DFT results

Task: estimate the HSE06 hybrid DFT result for scheelite-type CaMoO4 (uniaxially strained by +3% along [110]).
Answer: computed bandgap energy 5.0 eV
As measured, unstrained CaMoO4 (I41/a) has a band gap of 4.76 eV (single crystal, optical absorption edge).

Q: What does TPSS give for CaF2-type PtAl2 (uniaxially strained by -1.2% along [111])?
A: The electronic DOS in a window of about ±0.2 eV centered on the Fermi energy is 0.391 states/eV per atom, the mean magnitude of the group velocity on the Fermi surface is 10.00 10⁵ m/s, the E_strained − E_unstrained is 0.944 meV per atom and the uniaxial stress σ (positive in tension) is -1.386 GPa.

Task: estimate the r2SCAN meta-GGA result for MnCo2Zn4 in R-3m, No. 166 (remark: doubtful: the cells may differ in a second way, such as a distortion that only some of them made, so their differences needn't come from the stated change).
Answer: lowest Γ-point phonon frequency excluding acoustic modes (imaginary reported as negative) 109.5 cm-1

Task: estimate the MEAM (force field) result for L10 CoPt.
Answer: volume 14 Å³/atom
Experiment gives CoPt (P4/mmm) a volume of 13.34 Å³/atom (diffraction).

Q: What does PBEsol+DMFT give for Sn2TiS3Se3 in P3m1, No. 156 (under 0.5 GPa)?
A: The largest paramagnetic-state d-shell local moment at long times is 0.054 Bohr magnetons and the maximum equal-time d-shell moment is 1.433 Bohr magnetons.

Task: estimate the DFT (PBEsol) result for Au4CuSi in P4/mmm, No. 123.
Answer: E_form 0.0 eV/atom

Task: estimate the HLE17 result for Ag2O3 in Fdd2, No. 43 (uniaxially strained by -1.5% along [001]).
Answer: computed bandgap energy 0.7 eV

Task: estimate the HSE06 hybrid DFT result for KYS2 in P63/mmc, No. 194 (cell parameters taken from RbYS2).
Answer: computed minimum direct energy gap 4.104 eV

Task: estimate the DFT-LDA result for ordered Mg0.2Hg0.2Zn0.6Te in R3m, No. 160.
Answer: volume 30 Å³/atom

Q: What does DFT (PBEsol) give for NiIn6 in P4/mmm, No. 123?
A: The E_form is 0.0 eV/atom.

Task: estimate the DFT (PBEsol) result for Y2CoRu3P4 in C222 (+1% biaxial strain in the (001) plane).
Answer: volume 15 Å³/atom

Q: What does MACE-MPA-0 (machine-learned potential) give for Hg3Zn3S2Te4 in P3m1, No. 156?
A: The elastic tensor component C44 is 14.12 GPa, the Voigt-Reuss-Hill Poisson ratio ν_VRH is 0.344, the longitudinal sound speed in the polycrystalline material is 3.106 km s⁻¹, the polycrystalline shear wave velocity is 1.514 km s⁻¹ and the Debye temperature from elastic constants is 162.8 K.